First-principles data

Compound	Symmetry	Case	Method	Remark	Calculated band gap Eg [eV]	observed
BiLa4Mg4As3O2	Amm2, no. 38	-	optB86b-vdW	-	0.0	-
Bi2Zr3As	Cmcm, no. 63	-	HSEsol	-	0.0	-
Ni10HgAu	C2/m	-	HSE12s	-	0.0	-
zinc aluminate spinel	-	-0.5% uniaxial strain parallel to [110]	WC	-	4.0	-
SbS2	Pa-3	-	r²SCAN+D4	-	0.0	-
In2FeYb	Cmcm, no. 63	-	HSE06 hybrid DFT	-	0.0	-
CdIn2S4	R3m	on the lattice of ZnIn2S4	TM	-	0.0	unstrained CdIn2S4 (thiospinel, Fd-3m): band gap = 2.3 eV (powder, UV-vis/NIR diffuse reflectance)
Sn3Pd8	C2/m, no. 12	-	HSE06 hybrid DFT	-	0.0	-
Al3P2As	P3m1, no. 156	-	B3PW91	-	2.5	-
Pd5Pt4	I4/mmm, no. 139	-	r2SCAN meta-GGA	-	0.0	-
Sn2Mo	Fddd, no. 70	-	r²SCAN+rVV10	-	0.0	-
iridium monoboride (IrB)	Cmcm, no. 63	+3% biaxial strain parallel to (010)	HSE06 hybrid DFT	-	0.0	-
C12H10S2	P2_1/c, no. 14	-	HSE06+D3	-	3.0	-
SrCsH3	Pm-3m, no. 221	+2% uniaxial strain parallel to [001]	HSE06@PBE	-	3.8	-
gamma-indium monoselenide	-	+1.2% biaxial strain parallel to (10-10)	HSE06+D3	-	1.2	unstrained InSe (γ, R3m): band gap = 1.25 eV (single crystal, 298 K, PL peak energy, exfoliated multilayer flake about 20 nm thick, photoluminescence)
HfTi2Cr2N5	R3m	R3m order with 30% unlike pairs	r2SCAN meta-GGA	not the ground state	0.0	-